DFT results

## MgGeSnS3 (P3m1, trigonal)
EV93 results
calculated Eg: 0.52 eV

## La3FeBi (R3m, rhombohedral), +1% biaxial strain parallel to (0001)
HSE12s+SOC results
calculated Eg: 0.00 eV

## MnCd3Se4 (P-42m, tetragonal)
r2SCAN+rVV10 results
calculated Eg: 1.20 eV

## Ca2BrCl7 (P1, triclinic)
TASK results
calculated Eg: 2.94 eV

## Ga5AlP4As2 (P3m1, trigonal)
HSE06 results
calculated Eg: 1.15 eV

## MgGeO3 (P21/m)
LMBJ results
calculated Eg: 5.86 eV
measured: MgGeO3 (Pbca): optical gap 5.68 eV (polycrystal, 295 K, diffuse reflectance)

## NbNi6Si (P-6m2)
LDA results
calculated Eg: 0.00 eV

## Ta4Pd5Pt (Cmmm, orthorhombic)
HSE06 results
calculated Eg: 0.00 eV

## Li2AgIn (F-43m, cubic)
PBEsol results
calculated Eg: 0.00 eV

## alpha-WSnO4
DD-RSH-CAM results
calculated Eg: 2.72 eV
measured: band gap 1.7 eV (α (orthorhombic), indirect, approximate)

## Nb2Fe (P-3m1)
vdW-DF-cx+SOC results
calculated Eg: 0.00 eV

## GeSi4C5 (R3m, rhombohedral)
HISS results
calculated Eg: 2.53 eV